First-principles data

Crystal & Symmetry & System & lab value & Theory & Result \\
\hline
Pt$_{4}$YGe & - & (001)-oriented slab, ~14 Å thick, indexed on the ordered crystal's axes & - & WC & average DOS within approximately ±0.2 eV of the Fermi level 0.407 states/eV per atom \\
hexagonal Cu$_{3}$Ni & P$\bar{6}$m2 & - & - & PBEsol+SOC & average DOS within approximately ±0.2 eV of the Fermi level 0.536 states/eV per atom; maximum atom-resolved spin moment 0.001 Bohr magnetons \\
orthorhombic TiPSe & Immm & (0 0 1) slab, 12.0 Å thick layer & - & HSE06 & average DOS within approximately ±0.2 eV of the Fermi level 0.276 states/eV per atom \\
tetragonal NiPdCoFe & P4mm & - & - & PBEsol & average DOS within approximately ±0.2 eV of the Fermi level 1.025 states/eV per atom; Fermi velocity averaged over the Fermi surface 2.898 10⁵ m/s; spin polarization ratio near the Fermi energy -68.66 %; G$_{Hill}$ 99.44 GPa; E$_{VRH}$ 258.5 GPa; elastic stiffness coefficient c$_{11}$ 407.7 GPa \\
tetragonal AuNi$_{2}$Zr$_{2}$ & P4/mbm & (1 0 1) slab, 10.4 Å thick layer & - & r2SCAN & average DOS within approximately ±0.2 eV of the Fermi level 0.733 states/eV per atom \\
Sr4ZnIn & - & (110) film, about 8 Å thick, with Cd for the outermost In & - & HSE06 & average DOS within approximately ±0.2 eV of the Fermi level 0.783 states/eV per atom \\
BaCoO3 & Cmcm & - & BaCoO3 (hexagonal, chains of face-sharing CoO6 octahedra, P63/mmc): ordered moment 0.53 μB (for Co, neutron powder diffraction) & vdW-DF-C09 & average DOS within approximately ±0.2 eV of the Fermi level 0.868 states/eV per atom; spin polarization ratio near the Fermi energy -50.56 %; maximum atom-resolved spin moment 1.191 Bohr magnetons \\
cherepanovite (RhAs) & - & (1 0 0) slab, 11.2 Å thick layer & - & PBEsol & average DOS within approximately ±0.2 eV of the Fermi level 0.645 states/eV per atom \\
Ni4Cu4Zn & I4/mmm & (001) surface, 7.1 Å film & - & PBEsol & average DOS within approximately ±0.2 eV of the Fermi level 1.108 states/eV per atom \\
monoclinic Sc$_{7}$Y$_{3}$ & C2/m & - & - & BEEF-vdW & average DOS within approximately ±0.2 eV of the Fermi level 1.936 states/eV per atom \\
Pt2CuIn4 & R-3m & (11-20) surface, 4.3 Å film & - & LDA & average DOS within approximately ±0.2 eV of the Fermi level 0.595 states/eV per atom \\
hexagonal SnNi$_{2}$Zr & P6$_{3}$/mmc & (10$\bar{1}$0) slab, 7.3 Å thick layer & - & r2SCAN & average DOS within approximately ±0.2 eV of the Fermi level 0.847 states/eV per atom \\
tetragonal CoLaGeN & P4/nmm & (1 0 0) slab, 9.6 Å thick layer & - & v2-sregTM & average DOS within approximately ±0.2 eV of the Fermi level 0.482 states/eV per atom \\
hexagonal NbTe$_{2}$ & P6$_{3}$/mmc & free-standing 2D crystal, layer count 3 & - & rVV10 & average DOS within approximately ±0.2 eV of the Fermi level 0.760 states/eV per atom \\
cubic UGe$_{3}$ & Pm$\bar{3}$m & (1 1 1) slab, 4.8 Å thick layer & - & r2SCAN & average DOS within approximately ±0.2 eV of the Fermi level 1.717 states/eV per atom \\
Pd$_{2}$BaSb$_{2}$ & - & (100)-oriented slab, t ≈ 7 Å, outermost Pd atoms replaced with Ni & - & HSEsol & average DOS within approximately ±0.2 eV of the Fermi level 0.472 states/eV per atom \\